Simulation summary

HCdOF (P63mc) by PBEsol → computed direct band gap 1.981 eV
NaScSe2O6 (Pnma), +2.25% [010]/[100] shear strain by HSE06 → computed direct band gap 5.399 eV [measured: unstrained NaScSe2O6 (Pnma): optical gap = 5.5 eV (298 K, UV-vis diffuse reflectance)]
BiInSe3, 2D form, biaxial in-plane strain ε = +0.75% by HSE06 → computed direct band gap 2.090 eV
ZrSi2O6 (C222), at a pressure of 4 GPa by PBEsol → computed direct band gap 5.342 eV
ordered W0.25Mo0.75S2 (Imm2), (010) in-plane biaxial strain of -1% by vdW-DF-C09 → computed direct band gap 1.455 eV
B2S2Te (I4_1md) by GW (G0W0 from PBE) → computed direct band gap 2.818 eV
wurtzite InN (P63mc) by HSE06 → computed direct band gap 0.547 eV [measured: band gap = 0.7 eV (300 K, direct)]
HfSSe (C2/m), +0.75% [010]/[001] shear strain by GW (G0W0 from PBE) → computed direct band gap 1.157 eV
Cs2PtBr6 (Fm-3m) by HSE06@PBE → computed direct band gap 2.487 eV [measured: optical gap = 1.88 eV (powder)]
BeIBr (Ima2), (001) in-plane biaxial strain of -3.6% by HSE06@PBE → computed direct band gap 5.316 eV
chromatite (CaCrO4), biaxially strained by +1.5% in the (001) plane, cell otherwise fixed by revPBE → computed direct band gap 2.372 eV
zinc-blende CdSe (F-43m), at 4 GPa by GW (G0W0 from PBE) → computed direct band gap 1.442 eV [measured: CdSe (zincblende, F-43m) at ambient pressure: band gap = 1.67 eV]
thortveitite-type Zn2V2O7, -3.6% [100] uniaxial strain by WC → computed direct band gap 2.038 eV
ordered WS0.5Se1.5 (P-3m1) by PBE+D3(BJ) → computed direct band gap 0.965 eV
Pb2TiSnO6 (Fm-3m), +2% [110] uniaxial strain by PBE0 → computed direct band gap 4.791 eV
SnPtS4 (C2/m), (100) in-plane biaxial strain of +2% by PBE0@PBE → computed direct band gap 2.402 eV
γ-Ge3N4 (Fd-3m), -1% uniaxial strain along [110] by HSE06 → computed direct band gap 3.234 eV
GeSiN2O (Cc), at a pressure of 4 GPa by AM05 → computed direct band gap 3.939 eV
ScYAl2O6 (P-3m1) by HSE06 → computed direct band gap 5.996 eV
Ga2AlInSe6 (Cm) by PBE → computed direct band gap 0.471 eV
Ga3AlAs4 (Amm2), +6.75% shear strain between [100] and [010] by GW (G0W0 from PBE) → computed direct band gap 1.213 eV [measured: Ga0.75Al0.25As (alloy, F-43m): band gap = 1.81 eV (film, 300 K, direct, reflectivity)]
3C-SiC (F-43m), -2.4% uniaxial strain along [001] by HSE06@PBE → computed direct band gap 5.766 eV [measured: unstrained SiC (cubic, F-43m): smallest direct gap = 6.0 eV (300 K)]
Pb2ZrHfO6 (P4/mmm), on the lattice of Pb2ZrTiO6 by WC → computed direct band gap 2.293 eV
rutile FeF2 (P42/mnm), -1% uniaxial strain along [100] by r2SCAN0 → computed direct band gap 4.867 eV, maximum spin magnetic moment on a single atom 3.760 μB [measured: unstrained FeF2 (rutile, P42/mnm): ordered moment = 3.93 μB (single crystal, for Fe, high-energy nonresonant magnetic x-ray diffraction)]